Calculated properties

MnV (space group Pm-3m, no. 221) by r2SCAN => volume per atom 12 Å³ per atom [experimental value: volume 12.19 Å³/atom (diffraction)]
AlB2-type B2Hf, at 7.5 GPa by PBEsol => volume per atom 9 Å³ per atom [experimental value: B2Hf (P6/mmm) at ambient pressure: volume 9.90 Å³/atom (diffraction)]
CuPt-type In0.5Ga0.5P by r2SCAN => volume per atom 23 Å³ per atom
hexagonal Na3P (space group P63/mmc), -2% biaxial strain in the (0001) plane by PET-MAD-S 1.6 (machine-learned potential) => volume per atom 22 Å³ per atom [experimental value: unstrained Na3P (P63/mmc): volume 23.32 Å³/atom (165 K, diffraction)]
AlGeLa (space group I41md, no. 109), +1.2% biaxial strain in the (001) plane by PBEsol => volume per atom 23 Å³ per atom [experimental value: unstrained AlGeLa (I41md): volume 23.23 Å³/atom (diffraction)]
ordered Sc0.25Al0.75N (space group P3m1, no. 156) by r2SCAN => volume per atom 11 Å³ per atom
VTiC (space group R3m) by PET-MAD-S 1.6 (machine-learned potential) => volume per atom 12 Å³ per atom
zinc-blende BP (space group F-43m), at 5 GPa by PBEsol => volume per atom 11 Å³ per atom [experimental value: BP (F-43m) at ambient pressure: volume 11.68 Å³/atom (diffraction)]
Be2C (space group Fm-3m, no. 225) by RPBE => volume per atom 7 Å³ per atom [experimental value: volume 6.77 Å³/atom (diffraction)]
Ca3Cl3P (space group Pm-3m, no. 221), +1.5% biaxial strain in the (001) plane by LDA => volume per atom 25 Å³ per atom [experimental value: unstrained Ca3Cl3P (Pm-3m): volume 26.22 Å³/atom (diffraction)]
AgAlTe2 (space group I-42d, no. 122) by LDA => volume per atom 29 Å³ per atom [experimental value: volume 29.31 Å³/atom (diffraction)]
rhombohedral FLaO (space group R-3m, no. 166) by PET-MAD-S 1.6 (machine-learned potential) => volume per atom 16 Å³ per atom [experimental value: volume 15.96 Å³/atom (diffraction)]
A15 IrV3 (space group Pm-3n, no. 223) by r2SCAN => volume per atom 13 Å³ per atom [experimental value: volume 13.70 Å³/atom (diffraction)]
AgIn (space group P-3m1, no. 164) by PET-OMAD-S (machine-learned potential) => volume per atom 20 Å³ per atom
rhombohedral KNbO3 (space group R3m) by LAK => volume per atom 13 Å³ per atom [experimental value: KNbO3 (P4mm): volume 12.98 Å³/atom (diffraction)]
2H-S2Sn (space group P-3m1, no. 164) by r2SCAN+D3(BJ) => volume per atom 23 Å³ per atom